DFT results

crystal; symmetry; case; measured; method; remark; mean atomic volume [Å³ per atom]
ReW2O9; P-3m1; under uniaxial strain of -1% in the [11-20] direction; -; SCAN; -; 13.5
ordered Sn0.2Ge0.2Si0.6; R3m; -; -; GFN1-xTB (tight binding); -; 24.3
KGeSbBr2; P-6m2; external pressure of 1.5 GPa; -; PET-MAD-S 1.6 (machine-learned potential); -; 33.7
Li16Ta2N8O; R-3; (0001) in-plane biaxial strain of -0.75%; -; MACE-MPA-0 (machine-learned potential); -; 9.8
TaNb4VN6; P4/mmm; -; -; MACE-MPA-0 (machine-learned potential); -; 10.7
wurtzite GeC; P63mc; started as wurtzite; -; SevenNet-0 (machine-learned potential); -; 12.2
NbP; P63/mmc; -; -; DFT-r2SCAN; -; 15.9
Ba2ZrTiO6; Pmm2; external pressure of 6 GPa; -; DFT-PBE; -; 13.7
GeBr4 (germanium tetrabromide); P2_1/c; (001) in-plane biaxial strain of +3%; unstrained GeBr4 (P21/c): volume = 34.68 Å³/atom (93 K, diffraction); r2SCAN+D3(BJ); -; 35.7
RuNi3Si4; Pm; -; -; SevenNet-l3i5 (machine-learned potential); -; 12.7
In2GeSiO7; Cm; (100) in-plane biaxial strain of +0.75%; -; DFT-r2SCAN; -; 12.5
Mg6ZnO7; R-3m; -; -; rigid-ion Morse (force field); -; 9.5
3C-SiC; F-43m; -; volume = 10.35 Å³/atom (diffraction); revPBE+SOC; -; 10.6
Ru2PtNi; P4/mmm; +1.2% uniaxial strain along [100]; -; DFT-PBE; -; 13.7
AgSn; P63/mmc; -; -; LAK; -; 25.9
VW4N5; P-6m2; (0001) in-plane biaxial strain of -2.25%; -; PET-OMAD-S (machine-learned potential); -; 9.5
Mn2Ag3Ni3; P-4m2; -; -; DFT-PBE; -; 14.2
ordered In0.5Ga0.5N; P-4m2; -; -; PET-MAD-S 1.6 (machine-learned potential); -; 13.4
Zr3Co3Ge2Si; P-6; -; -; DFT-PBEsol; -; 14.8
CoPdCuIn; F-43m; at 4 GPa; -; PET-OMat-S (machine-learned potential); -; 14.5
SnNiPF; P4/mmm; -; -; PET-OMat-S (machine-learned potential); -; 17.4
Mn7CrP2As4; Cm; -; -; DFT-PBE; -; 13.5
B2 YCu; -; external pressure of 3 GPa; -; SevenNet-0 (machine-learned potential); -; 20.3
CsH2SbO4; P2_1; (001) in-plane biaxial strain of -1.5%; -; revPBE; -; 19.5
zinc-blende cadmium selenide; -; -; CdSe (P63mc): volume = 28.05 Å³/atom (diffraction); MACE-MPA-0 (machine-learned potential); -; 30.3
La2YAlO6; P4/mmm; -; -; DFT-r2SCAN; -; 13.4
rutile titanium dioxide; P4_2/mnm; (001) in-plane biaxial strain of -1%; unstrained TiO2 (P42/mnm): volume = 10.40 Å³/atom (diffraction); Buckingham (force field); -; 10.0
Nb2TiWO8; Cm; -; -; PET-OMat-S (machine-learned potential); doubtful: it relaxed to a cell whose proportions differ from the given one's by over 8%; 14.0
Mg2SnGeO6; R3; (11-20) in-plane biaxial strain of -2%; -; MACE-MPA-0 (machine-learned potential); -; 10.4
TiCrB; P-62m; -; -; DFT-PBE; -; 11.0
WP (tungsten phosphide); P-6m2; -; WP (Pnma): volume = 14.39 Å³/atom (diffraction); MACE-MPA-0 (machine-learned potential); -; 14.4
Y6ScInN8; C2/m; -; -; SevenNet-l3i5 (machine-learned potential); -; 14.2